DFT results

Co4AlFe3 (Im-3m) / PBE / atomic volume 11.6 Å³ per atom
antifluorite Li₂O, (111)-oriented surface, 7.9 Å film / PBEsol / electron affinity 0.93 eV
PdAuSn2 (P-3m1), (11-20) surface, 6.2 Å film / LDA / E_vac − EF 4.54 eV
LiMgOs2O6 (R32) / MACE-MPA-0 (machine-learned potential) / incompressibility 170 GPa
YSi₂NbO₈ (I4̄), F substituting for O (site 1 of 2), 1 in 16 / PBEsol / largest local spin magnetic moment μ_spin 0.507 μ_B
HfTiO₄ (P2/c), (001)-oriented surface, 5.1 Å film / HSE06 / valence band maximum below the vacuum level 7.13 eV
TaWC₂ (P6̄m2), neutral Ta-on-W antisite defect, 32-atom cell / PBE (remark: doubtful) / D(E) averaged from about 0.4 eV below to about 0.4 eV above EF 0.397 states/eV per atom
NbIrGe (Pnma), (010)-oriented surface, 3.9 Å film / PBE / E_vac − EF 4.56 eV
BaSrNF (R3m), (112̄0)-oriented surface, 5.8 Å film / PBE+D4 / electron affinity 1.86 eV
CSi₇ (P1), neutral Si-on-C antisite defect, under -0.75% of biaxial strain in the (001) plane (on the ordered crystal's own axes), 32-atom cell / GFN1-xTB (tight binding) / D(E) averaged from about 0.4 eV below to about 0.4 eV above EF 0.108 states/eV per atom
Pb₃ZrTi₂O₉ (Pmm2), neutral vacant O site (site 2 of 6), 30-atom cell, from the pure elements / MACE-MPA-0+D3(BJ) (machine-learned potential) / ΔEf 4.94 eV
InGaNAs (R3m), neutral In vacancy, 28-atom cell, from the pure elements / PBEsol (remark: doubtful) / ΔEf -1.97 eV
D022 TiAl₃ (I4/mmm) / PBE / atomic volume 15.9 Å³ per atom
TlVO₃ (Pbcm), (010)-oriented surface, 21.9 Å film / HSEsol / computed band gap 3.84 eV
MoIrCuAl₆ (I4mm), (100)-oriented surface, 8.0 Å film / LDA / E_vac − EF 4.57 eV
Cd₅ZnS₆ (P3m1) / r2SCAN / length of lattice vector a 4.095 Å / c 20.17 Å
B2 FeRh (Pm-3m), (110) surface, 12.8 Å film / optB88-vdW / D(E) averaged from about 0.2 eV below to about 0.2 eV above EF 0.912 states/eV per atom / spin polarization near the Fermi level -72.04 % / largest local spin magnetic moment μ_spin 3.294 μ_B
PtSi2C2Sn (Imm2), (010) surface, 9.7 Å film / PBE (remark: doubtful: the gap is so narrow that the bands may be crossed or inverted) / computed band gap 0.03 eV
CsHClF (Ima2), S substituting for Cl, 1 in 8 / LDA (remark: doubtful: it includes the strain energy of another functional's geometry) / energy of substitution 3.30 eV
4H-SiC / HSE06@PBE / computed widest DOS gap near the Fermi level EF 3.189 eV / computed electronic gap between occupied and empty levels 3.189 eV [experiment: band gap 3.3 eV (4H, approximate)]
skippenite (Bi2Se2Te) (R-3m), sheet, 1 layer / HSE06@PBE / computed band gap 1.70 eV [experiment: bulk Bi2Se2Te (alloy, R-3m): band gap 0.25 eV (ARPES at 10-80 K)]
Na₃In₂CoO₆ (C2/m), (010)-oriented surface, 14.1 Å film / r2SCAN / mean nearest-neighbour distance 2.089 Å / geometric slab thickness excluding atomic radii 12.45 Å / smallest interatomic separation 1.940 Å
AlGaAs2 (P4/mmm), (110) surface, 5.4 Å film / PBE (remark: doubtful) / D(E) averaged from about 0.2 eV below to about 0.2 eV above EF 0.443 states/eV per atom
TlAuP2 (R3m), (11-20) surface, 8.1 Å film / r2SCAN (remark: doubtful: it includes the strain energy of another functional's geometry) / surface energy σ 0.42 J/m²